{"formula": "α-As₂Te₃", "sg": "C2/m", "case": "+2% uniaxial strain along [001]", "xc": "r2SCAN+D3(BJ)", "volume per atom [A^3/atom]": 29.4, "experimental value": "unstrained As2Te3 (C2/m): volume 28.25 Å³/atom (diffraction)"}
{"formula": "ordered Cd₀.₅Zn₀.₅SiO₃", "sg": "P3m1", "xc": "HSE06", "threshold energy for strong absorption (10 per micrometer) [eV]": 4.212, "R(589 nm) [%]": 10.91, "589 nm refractive index": 1.984, "extinction coefficient κ (λ = 589 nm)": 0.058, "193 nm refractive index": 2.044, "extinction coefficient κ (λ = 193 nm)": 0.375}
{"formula": "Cd1 In1 Li1 Se3", "sg": "Cm", "case": "+3% biaxial strain in the (010) plane, other dimensions held", "xc": "HSE06", "computed electronic band gap [eV]": 1.85}
{"formula": "chalcopyrite AgInSe₂", "xc": "HSE06", "computed electronic band gap [eV]": 0.98, "experimental value": "band gap 1.24 eV (chalcopyrite)"}
{"formula": "Cr2MoVN4", "sg": "P3m1", "case": "P3m1 order with 9% unlike pairs", "xc": "HSE06", "remark": "doubtful: it includes the strain energy of another functional's geometry", "relative energy vs. the P6̄m2 ordering with 18% heteroatomic pairs [meV per atom]": 67.09}
{"formula": "Cl6 Co1 Ni1", "sg": "P3̄1m", "xc": "MS-PBEl", "remark": "doubtful: the average over energy may be far from the value at the Fermi level itself, and can even change the other way", "near-Fermi-level density of states (DOS, window half-width ≈ 0.2 eV) [states/eV per atom]": 0.485}
{"formula": "Co6 Ni3 Ti2 W1", "sg": "R3m", "xc": "HSE06", "volume per atom [A^3/atom]": 11.1}
{"formula": "Co2 Fe3 Mn1 Pt4", "sg": "Pmm2", "xc": "optB86b-vdW", "near-Fermi-level density of states (DOS, window half-width ≈ 0.2 eV) [states/eV per atom]": 1.154, "near-E_F spin polarization [%]": -46.77, "largest local spin magnetic moment μ_spin [μ_B]": 3.115}
{"formula": "Mo2 S5 Ta1 Te1", "sg": "P3m1", "xc": "rev-vdW-DF2", "volume per atom [A^3/atom]": 19.3}
{"formula": "Mg2Cd3Se4Te", "sg": "Imm2", "xc": "MACE-MPA-0 (machine-learned potential)", "volume per atom [A^3/atom]": 30.3}
{"formula": "C1 Nb3", "sg": "Cmcm", "xc": "optB86b-vdW", "remark": "doubtful: it includes the strain energy of another functional's geometry", "formation energy per atom [eV atom⁻¹]": -0.17}
{"formula": "Pt3Mn4Cu", "sg": "I4/mmm", "case": "at 15 GPa", "xc": "rVV10", "remark": "doubtful", "magnetic moment [Bohr magnetons per atom]": 1.23}
{"formula": "Pt1 S8 Sn1 V2", "sg": "P2/m", "xc": "rVV10", "bulk modulus B [GPa]": 46}
{"formula": "ordered In₀.₅Al₀.₅S", "sg": "R3̄m", "xc": "HSE06", "computed electronic band gap [eV]": 0.00}
{"formula": "S2 Se2 Te2 W3", "sg": "P3m1", "case": "-1% biaxial strain in the (0001) plane", "xc": "rev-vdW-DF2", "remark": "doubtful: the gap is so narrow that the bands may be crossed or inverted", "computed electronic band gap [eV]": 0.03}
{"formula": "As4 Be1 Mg1 Si2", "sg": "I4̄", "case": "-2% biaxial strain in the (001) plane", "xc": "HSE06", "cell parameter a [Å]": 5.454, "cell parameter along the c axis [Å]": 11.07, "density ρ [g cm⁻³]": 3.924, "mean distance to the closest neighbouring atom [Å]": 2.326, "shortest Mg–neighbor distance in the first coordination shell [Å]": 2.520, "largest Mg–ligand distance in the first coordination shell [Å]": 2.520}
{"formula": "In1 N1 Sr1", "sg": "P4/nmm", "xc": "LDA", "volume per atom [A^3/atom]": 19.7}
{"formula": "HoFe3Au2", "sg": "P6/mmm", "case": "on the lattice of HoFe3Cu2", "xc": "HSE06", "remark": "doubtful: the run may have ended in a false, metastable or unconverged electronic or spin state", "magnetic moment [Bohr magnetons per atom]": 1.98}
{"formula": "ordered FeAl₁.₅Ga₀.₅", "sg": "Fd3̄m", "xc": "PBEsol+DMFT", "largest screened d-shell local moment in the paramagnetic phase [μ_B]": 0.379, "maximum equal-time d-shell moment [μ_B]": 1.716, "quasiparticle mass renormalization": 1.452}
{"formula": "Mo2W2S7Te", "sg": "P3m1", "case": "+0.8% uniaxial strain along [11-20]", "xc": "HSE06+D3", "computed electronic band gap [eV]": 0.88}
{"formula": "As1 La2 Ni1", "sg": "Pnma", "xc": "PBEsol", "lowest optical-branch frequency at the BZ center (negative for an imaginary mode) [1/cm]": 53.58}
{"formula": "GdCoPbSi2", "sg": "Aem2", "case": "at 7.5 GPa", "xc": "PBEsol", "cell parameter a [Å]": 6.112, "lattice constant b [Å]": 5.976, "cell parameter along the c axis [Å]": 9.501, "density ρ [g cm⁻³]": 9.180, "mean distance to the closest neighbouring atom [Å]": 2.365, "shortest Gd–neighbor distance in the first coordination shell [Å]": 2.853}
{"formula": "Ca1 I3 In1", "sg": "R3m", "xc": "HSE06", "computed direct band gap [eV]": 4.218}
{"formula": "Al2 La1 Mg1 Pt2", "sg": "P3̄m1", "xc": "PBEsol", "formation energy per atom [eV atom⁻¹]": -0.92}